Simulation summary

| compound | symmetry | case | functional | remark | result | measured |
|---|---|---|---|---|---|---|
| BaCoSi2 (barium cobalt silicide) | Pmmn, no. 59 | - | r2SCAN | - | shear modulus 33 GPa; E-modulus 86 GPa | - |
| C2 O6 Sr1 Zn1 | R-3, no. 148 | - | r2SCAN+rVV10 | - | volume 11.4 Å3/atom | - |
| SnTe | Pnma | - | HSE06 | - | theoretical direct gap Eg^dir 0.95 eV; theoretical band gap in the presence of spin-orbit coupling 0.37 eV | SnTe (NaCl type, Fm-3m): band gap 0.18 eV (300 K); SnTe (rock salt, Fm-3m): band gap 0.18 eV |
| CaCu5 intermetallic | P6/mmm, no. 191 | compare: elements | LDA | - | LDA equilibrium volume 13.87 Å3/atom; LDA formation energy -0.120 eV per atom | - |
| ordered Ba0.5Sr0.5S (110) | P4/mmm, no. 123 | - | r2SCAN | - | E_surf 0.37 J/m^2 | - |
| ZnBe2Te3 (zinc beryllium telluride) | Cc, no. 9 | - | r2SCAN+rVV10 | - | crystallographic density Dx 5.34 g cm⁻³; E_hull (compound itself excluded from the hull) 9 meV per atom; cohesive energy (E_coh) 3.30 eV per atom | - |
| perovskite erbium nickelate | Pnma, no. 62 | double counting: fixed, bands: r2scan, kelvin: 600 | r2SCAN+DMFT at 600 K with a fixed double counting, paramagnetic | 4f moments left out | largest long-lived local moment along one axis in paramagnetic DMFT 1.44 μ_B; max. local √⟨m_z²⟩ (DMFT) 1.66 μ_B | - |
| Fe5Co intermetallic | Cmmm, no. 65 | (100) slab | r2SCAN | - | workfunction 4.88 eV | - |